Computed values

HSE06 run on ordered Rb0.5K0.5CuC2 in P-4m2, no. 115, under 6 GPa finished: a-axis lattice constant = 4.872 Å, lattice parameter c = 6.461 Å, crystallographic density Dx = 3.245 g/cm3, average distance from each atom to its closest neighbor = 1.819 Å, minimum first-shell coordination distance d_min of Rb = 3.062 Å, longest Rb bond length in the first coordination shell = 3.062 Å
PBEsol run on PtNi7 in Cmmm, no. 65, +2.4% biaxial strain parallel to (001) finished: a-axis lattice constant = 5.128 Å, unit-cell parameter b = 10.24 Å, lattice parameter c = 3.420 Å, crystallographic density Dx = 11.21 g/cm3, average distance from each atom to its closest neighbor = 2.461 Å, minimum first-shell coordination distance d_min of Ni = 2.444 Å
r2SCAN run on delafossite cuprous ferrite in R-3m, no. 166 finished: a-axis lattice constant = 3.018 Å, lattice parameter c = 17.24 Å, crystallographic density Dx = 5.543 g/cm3, average distance from each atom to its closest neighbor = 1.878 Å; vs measured: a = 3.002 Å (delafossite, powder, microwave fired, XRD), density = 5.52 g/cm³ (delafossite, calculated from cell of artificial material, X-ray density)
r2SCAN run on Rh2GeAs in Pmc21 finished: a-axis lattice constant = 3.577 Å, unit-cell parameter b = 6.172 Å, lattice parameter c = 5.555 Å, crystallographic density Dx = 9.569 g/cm3, average distance from each atom to its closest neighbor = 2.441 Å
r2SCAN run on CaPdAgSn2 in F222, no. 22, ordered I-4m2 structure finished: a-axis lattice constant = 6.457 Å, unit-cell parameter b = 6.532 Å, lattice parameter c = 11.23 Å, crystallographic density Dx = 6.895 g/cm3, average distance from each atom to its closest neighbor = 2.857 Å
PBEsol run on UPb in P4/mmm, no. 123 finished: a-axis lattice constant = 3.192 Å, lattice parameter c = 4.937 Å, crystallographic density Dx = 14.69 g/cm3, average distance from each atom to its closest neighbor = 3.192 Å; vs measured: UPb (phase not stated): density = 13.7 g/cm³ (298 K, X-ray diffraction)
PBEsol run on Li3NbO4 in C2/m finished: a-axis lattice constant = 9.773 Å, unit-cell parameter b = 3.033 Å, lattice parameter c = 5.087 Å, crystallographic density Dx = 4.008 g/cm3, average distance from each atom to its closest neighbor = 1.985 Å, conventional unit cell angle β = 102.3 °
PBEsol run on CoCu in P3m1, no. 156 finished: a-axis lattice constant = 2.475 Å, lattice parameter c = 8.184 Å, crystallographic density Dx = 9.370 g/cm3, average distance from each atom to its closest neighbor = 2.428 Å
r2SCAN run on Ag2In2GaSn3 in C222, no. 21, -1% biaxial strain parallel to (100) (remark: doubtful: the k-mesh, or the interpolation on it, may be too coarse) finished: a-axis lattice constant = 6.268 Å, unit-cell parameter b = 8.845 Å, lattice parameter c = 6.690 Å, average distance from each atom to its closest neighbor = 3.134 Å, minimum first-shell coordination distance d_min of Ga = 3.134 Å, longest Ga bond length in the first coordination shell = 3.345 Å
PBEsol run on FeRh2In in P4/mmm, no. 123 finished: a-axis lattice constant = 3.089 Å, lattice parameter c = 6.125 Å, crystallographic density Dx = 10.69 g/cm3, average distance from each atom to its closest neighbor = 2.632 Å
r2SCAN run on Mn2IrCo2PdGa2 in P-4m2, no. 115, under 2 GPa finished: a-axis lattice constant = 4.193 Å, lattice parameter c = 5.888 Å, crystallographic density Dx = 10.68 g/cm3, average distance from each atom to its closest neighbor = 2.556 Å, minimum first-shell coordination distance d_min of Ga = 2.558 Å, longest Ga bond length in the first coordination shell = 2.565 Å
HSE06+D3 run on LiYBr4 in P2/m, no. 10, uniaxial strain ∥ [010]: -1% finished: a-axis lattice constant = 6.845 Å, unit-cell parameter b = 4.033 Å, lattice parameter c = 6.943 Å, crystallographic density Dx = 3.798 g/cm3, average distance from each atom to its closest neighbor = 2.763 Å, minimum first-shell coordination distance d_min of Y = 2.742 Å
r²SCAN+rVV10 run on ordered Sn0.5Si0.5C3 in Amm2, no. 38, uniaxial strain ∥ [010]: +2% finished: a-axis lattice constant = 2.528 Å, unit-cell parameter b = 7.457 Å, lattice parameter c = 13.45 Å, crystallographic density Dx = 2.866 g/cm3, average distance from each atom to its closest neighbor = 1.543 Å, minimum first-shell coordination distance d_min of Sn = 2.216 Å
r2SCAN run on PtAg in R-3m, no. 166, under 5 GPa finished: a-axis lattice constant = 2.776 Å, lattice parameter c = 28.13 Å, crystallographic density Dx = 16.08 g/cm3, average distance from each atom to its closest neighbor = 2.776 Å, minimum first-shell coordination distance d_min of Pt = 2.776 Å, longest Pt bond length in the first coordination shell = 2.833 Å
PBEsol run on MnFe5Al4 in P4/mmm finished: a-axis lattice constant = 2.814 Å, lattice parameter c = 14.23 Å, crystallographic density Dx = 6.511 g/cm3, average distance from each atom to its closest neighbor = 2.433 Å
r2SCAN run on Zr4TiAl3 in Fmmm, no. 69 finished: a-axis lattice constant = 6.301 Å, unit-cell parameter b = 7.842 Å, lattice parameter c = 12.73 Å, crystallographic density Dx = 5.215 g/cm3, average distance from each atom to its closest neighbor = 2.942 Å
r2SCAN run on Ta3WB3 in R3m, no. 160 finished: a-axis lattice constant = 3.216 Å, lattice parameter c = 30.23 Å, crystallographic density Dx = 13.96 g/cm3, average distance from each atom to its closest neighbor = 2.231 Å, minimum first-shell coordination distance d_min of B = 2.204 Å, longest B bond length in the first coordination shell = 2.462 Å
PBEsol run on PuRu2Si2 in Fmmm, no. 69, +1.2% biaxial strain parallel to (001) (remark: not the ground state) finished: a-axis lattice constant = 5.856 Å, unit-cell parameter b = 5.877 Å, lattice parameter c = 9.538 Å, crystallographic density Dx = 10.16 g/cm3, average distance from each atom to its closest neighbor = 2.529 Å, minimum first-shell coordination distance d_min of Pu = 3.160 Å
r2SCAN run on bismuth iridate pyrochlore, -1.5% biaxial strain parallel to (111) finished: a-axis lattice constant = 10.30 Å, crystallographic density Dx = 11.11 g/cm3, average distance from each atom to its closest neighbor = 2.067 Å, minimum first-shell coordination distance d_min of Ir = 1.999 Å, longest Ir bond length in the first coordination shell = 2.029 Å, out-of-plane strain ε⊥ for the (111) orientation = 1.351 %; vs measured: unstrained Bi2Ir2O7 (cubic pyrochlore, Fd-3m): a = 10.325 Å (powder, quoted from earlier report)
r2SCAN run on orthorhombic barium metasilicate, -1.2% biaxial strain parallel to (001) finished: a-axis lattice constant = 4.532 Å, unit-cell parameter b = 5.550 Å, lattice parameter c = 12.61 Å, crystallographic density Dx = 4.468 g/cm3, average distance from each atom to its closest neighbor = 1.820 Å, minimum first-shell coordination distance d_min of Ba = 2.633 Å; vs measured: BaSiO3 (P212121): a = 4.58, b = 5.611, c = 12.431 Å (XRD, on the paper's own axes); unstrained BaSiO3 (P212121): density = 4.4 g/cm³
r²SCAN+rVV10 run on Hf3Sn2S3Se7 in P3m1, no. 156 finished: a-axis lattice constant = 3.742 Å, lattice parameter c = 30.75 Å, crystallographic density Dx = 6.334 g/cm3, average distance from each atom to its closest neighbor = 2.632 Å
r2SCAN run on Ge2Si5C in P3m1, no. 156, under 3 GPa finished: a-axis lattice constant = 3.653 Å, lattice parameter c = 12.20 Å, crystallographic density Dx = 3.505 g/cm3, average distance from each atom to its closest neighbor = 2.180 Å, minimum first-shell coordination distance d_min of C = 1.908 Å, longest C bond length in the first coordination shell = 1.908 Å
rVV10 run on C6F8O4 in P-1, no. 2, under 6 GPa finished: a-axis lattice constant = 4.168 Å, unit-cell parameter b = 4.734 Å, lattice parameter c = 8.992 Å, crystallographic density Dx = 2.769 g/cm3, average distance from each atom to its closest neighbor = 1.315 Å, minimum first-shell coordination distance d_min of C = 1.201 Å
HSE06 run on cesium copper tribromide in I4/mmm, no. 139 finished: a-axis lattice constant = 7.606 Å, lattice parameter c = 11.45 Å, crystallographic density Dx = 4.372 g/cm3, average distance from each atom to its closest neighbor = 2.632 Å, minimum first-shell coordination distance d_min of Br = 2.288 Å, longest Br bond length in the first coordination shell = 2.353 Å
r2SCAN run on ScZrBi in I4/mmm, -1.5% biaxial strain in the (110) plane finished: a-axis lattice constant = 4.233 Å, lattice parameter c = 15.96 Å, crystallographic density Dx = 8.017 g/cm3, average distance from each atom to its closest neighbor = 2.965 Å, minimum first-shell coordination distance d_min of Bi = 2.970 Å, longest Bi bond length in the first coordination shell = 3.121 Å
r2SCAN run on HfZr4N5 in I4/mmm finished: a-axis lattice constant = 3.229 Å, lattice parameter c = 22.92 Å, crystallographic density Dx = 8.522 g/cm3, average distance from each atom to its closest neighbor = 2.270 Å, minimum first-shell coordination distance d_min of N = 2.237 Å, longest N bond length in the first coordination shell = 2.324 Å
r2SCAN run on Au2CuSn in Fm-3m, no. 225, under 4 GPa finished: a-axis lattice constant = 6.498 Å, crystallographic density Dx = 13.95 g/cm3, average distance from each atom to its closest neighbor = 2.814 Å, minimum first-shell coordination distance d_min of Cu = 2.814 Å, longest Cu bond length in the first coordination shell = 2.814 Å, relative volume variation = -3.338 %
HSE06+D3 run on CBrN in P4/nmm, no. 129, under 1.5 GPa finished: a-axis lattice constant = 4.688 Å, lattice parameter c = 5.704 Å, crystallographic density Dx = 2.807 g/cm3, average distance from each atom to its closest neighbor = 1.361 Å, minimum first-shell coordination distance d_min of C = 1.156 Å, longest C bond length in the first coordination shell = 1.156 Å; vs measured: CBrN (Pmmn) at ambient pressure: density = 2.005 g/cm³
r2SCAN run on MnP-type PdSn finished: a-axis lattice constant = 6.151 Å, unit-cell parameter b = 3.914 Å, lattice parameter c = 6.486 Å, crystallographic density Dx = 9.576 g/cm3, average distance from each atom to its closest neighbor = 2.667 Å, minimum first-shell coordination distance d_min of Sn = 2.667 Å; vs measured: a = 6.13 Å (oP8, on the paper's own axes)
r2SCAN run on cubic perovskite TlMnCl3 in Pm-3m finished: a-axis lattice constant = 4.999 Å, crystallographic density Dx = 4.861 g/cm3, average distance from each atom to its closest neighbor = 2.706 Å; vs measured: a = 5.02 Å (G0, cubic perovskite, 330 K); TlMnCl3 (phase not stated): density = 4.76 g/cm³ (immersion in toluene)
r²SCAN+D3(BJ) run on anorpiment (arsenic(III) sulfide) in P-1, no. 2, under 0.5 GPa finished: a-axis lattice constant = 5.731 Å, unit-cell parameter b = 8.704 Å, lattice parameter c = 10.18 Å, crystallographic density Dx = 3.412 g/cm3, average distance from each atom to its closest neighbor = 2.257 Å, minimum first-shell coordination distance d_min of As = 2.251 Å; vs measured: As2S3 (P-1): a = 5.758, b = 8.717, c = 10.268 Å (single crystal, single-crystal X-ray diffraction, on the paper's own axes); As2S3 (monoclinic, P21/c) at ambient pressure: density = 3.46 g/cm³ (298 K)
PBEsol run on BaAgBi in P63/mmc, no. 194 finished: a-axis lattice constant = 4.921 Å, lattice parameter c = 9.122 Å, crystallographic density Dx = 7.883 g/cm3, average distance from each atom to its closest neighbor = 3.109 Å, minimum first-shell coordination distance d_min of Ba = 3.643 Å, longest Ba bond length in the first coordination shell = 3.643 Å; vs measured: a = 4.949, c = 9.132 Å (powder XRD)